RhGe2Te2Se2 in C2/m by r2SCAN+rVV10 → formation energy -0.28 eV/atom
Rb₂PaNp₂Se₆ in C2/m, No. 12 by r2SCAN+rVV10 → formation energy -1.75 eV/atom
potassium chlorate phase II in R3m, No. 160 by r2SCAN → formation energy -0.80 eV/atom [measured: KClO3 (P21/m): formation enthalpy = -93.5 kcal/mol (298 K)]
YCuMgTe₃ in P2₁/m, No. 11 by r2SCAN+rVV10 → formation energy -1.03 eV/atom
NbWRhIr in I-4m2, No. 119 by r2SCAN → formation energy -0.37 eV/atom
CaGeBr₄ in C2, No. 5 by r2SCAN+rVV10 → formation energy -1.42 eV/atom
BaAgBSe3 in C2/m by r2SCAN+rVV10 → formation energy -0.90 eV/atom
Ag2HgGeSe2S2 in Fmm2 by r2SCAN+rVV10 → formation energy -0.24 eV/atom
La₂Co₄Ge₃As in P4mm, No. 99 by r2SCAN → formation energy -0.60 eV/atom
SrPd2Ga3 in Cmcm by r2SCAN → formation energy -0.68 eV/atom
Pd₈Ga in I4/mmm, No. 139 by r2SCAN → formation energy -0.19 eV/atom
Na₂Ti₆O₁₃ (sodium hexatitanate) in C2/m, No. 12 by r2SCAN → formation energy -3.16 eV/atom [measured: formation enthalpy = -6320 kJ/mol (powder, 298.15 K, hydrofluoric acid solution calorimetry)]
AgSbSiO₅ in Pnna, No. 52 by r2SCAN → formation energy -1.82 eV/atom
CaCuIn₄ in Cmcm, No. 63 by r2SCAN → formation energy -0.32 eV/atom
TlAg₃Cl₂F₆ in C2/m, No. 12 by r2SCAN → formation energy -1.30 eV/atom
Ba₂IrBiN in P4/mmm, No. 123 by r2SCAN+rVV10 → formation energy -0.81 eV/atom